Computed values

| Formula | Symmetry | Case | Method | Average volume per atom [Å3/atom] | expt. |
|---|---|---|---|---|---|
| ordered Hf0.5Zr0.5O2 | No. 88 | - | SevenNet-l3i5 (machine-learned potential) | 11.5 | - |
| MgYLuO4 | No. 107 | - | DFT-PBE | 12.0 | - |
| Ga-II | No. 220 | +1.5% uniaxial strain parallel to [110] | DFT-PBE | 19.0 | unstrained Ga (Cmcm): volume = 18.68 Å³/atom (257 K, diffraction) |
| NbMoN2 | No. 187 | - | DFT-PBEsol | 10.1 | - |
| Ag12Sn3Sb | No. 25 | - | DFT-r2SCAN | 19.0 | - |
| ZrTiSi2 | P21/m | -4.5% biaxial strain in the (100) plane | PET-OMat-S (machine-learned potential) | 15.4 | - |
| Ba2SnTiO6 | No. 38 | - | DFT-r2SCAN | 13.6 | - |
| MgZn2O3 | No. 156 | - | DFT-PBEsol | 11.8 | - |
| H3AlS3 | No. 19 | - | PBE+D3(BJ) | 13.6 | - |
| NaNbS2 | No. 194 | biaxial ε∥ = -1.5%, (10-10) plane | DFT-PBE | 17.7 | unstrained NaNbS2 (P63/mmc): volume = 17.81 Å³/atom (diffraction) |
| In6AlP4As3 | R3m | -0.5% uniaxial strain along [0001] | DFT (LDA) | 25.5 | - |
| Mg2CuGeO4 | No. 8 | +0.75% uniaxial strain parallel to [001] | optB88-vdW | 10.7 | - |